Simulation summary

| compound | space group | method | volume [A^3/atom] | lab value |
|---|---|---|---|---|
| rhombohedral LiTaO3 | R3m | DFT-r2SCAN | 12 | LiTaO3 (R3c): volume = 10.56 Å³/atom (diffraction) |
| monoclinic K2BiO3 | C2/m | DFT-r2SCAN | 17 | - |
| AuZn3 | Pmmn | DFT-r2SCAN | 15 | AuZn3 (Pm-3n): volume = 15.43 Å³/atom (diffraction) |
| Hf4GaGe7 | I-4m2 | DFT-r2SCAN | 18 | - |
| Tb(NO3)3 | P21/c | r2SCAN+rVV10 | 12 | - |
| orthorhombic Sm3Rh | Pnma | DFT-r2SCAN | 28 | - |
| tetragonal Mg12AgIn3 | P4/mmm | DFT-r2SCAN | 22 | - |
| tetragonal AuI | P42/ncm | r2SCAN+rVV10 | 32 | volume = 32.48 Å³/atom (diffraction) |